beta-molybdenum disilicide, -1.5% [0001] uniaxial strain by PBEsol -> average volume per atom 13 Å3/atom; vs experimental value: unstrained MoSi2 (I4/mmm): volume 13.42 Å³/atom (diffraction)
Ti4IrNi3 (R-3m), -0.8% biaxial strain in the (0001) plane by HSE03 -> density of states within about 0.2 eV of the Fermi energy 0.871 states/eV per atom, strain-induced change in total energy 1.050 meV/atom, mean in-plane normal stress in the tension-positive convention -1.650 GPa